{"compound": "Cu₂HfSc", "space_group": "#123", "system": "uniaxial strain ε = +0.5% along [100]", "method": "DFT (PBE)", "volume [Å³ per atom]": 17.2}
{"compound": "HfY₂GeO₇", "space_group": "#8", "method": "r²SCAN+rVV10", "volume [Å³ per atom]": 12.2}
{"compound": "Ga4TeSe3", "space_group": "P3m1", "system": "at 2 GPa", "method": "PBE+D3(BJ)", "volume [Å³ per atom]": 24.5}
{"compound": "ZrHf₃O₈", "space_group": "#115", "system": "-3% (001) biaxial strain", "method": "PET-OMat-S (machine-learned potential)", "volume [Å³ per atom]": 10.8}
{"compound": "h-ScN", "space_group": "P63/mmc", "system": "started as wurtzite", "method": "DFT (PBE)", "volume [Å³ per atom]": 13.5, "expt.": "ScN (Fm-3m): volume 10.94 Å³/atom (diffraction)"}
{"compound": "NiPtMo", "space_group": "#44", "method": "DFT (LDA)", "volume [Å³ per atom]": 13.2}
{"compound": "A15 trivanadium silicide", "system": "under 12 GPa pressure", "method": "LAK", "volume [Å³ per atom]": 12.6, "expt.": "V3Si (Pm-3n) at ambient pressure: volume 13.30 Å³/atom (diffraction)"}
{"compound": "Nb2VRe", "space_group": "P2/m", "system": "-1% uniaxial strain along [010]", "method": "DFT (PBEsol)", "volume [Å³ per atom]": 15.5}
{"compound": "Mg₄NaRb₃F₁₂", "space_group": "#229", "method": "PET-OMat-S (machine-learned potential)", "volume [Å³ per atom]": 13.6}
{"compound": "VTi₂MoO₈", "space_group": "#35", "method": "PET-OMat-S (machine-learned potential)", "volume [Å³ per atom]": 10.9}
{"compound": "Ti₃C₂Sn MAX phase", "method": "PET-OMAD-S (machine-learned potential)", "volume [Å³ per atom]": 13.0}
{"compound": "As", "space_group": "Pm-3m", "method": "DFT (PBEsol)", "volume [Å³ per atom]": 19.5, "expt.": "As (R-3m): volume 21.52 Å³/atom (299 K, diffraction)"}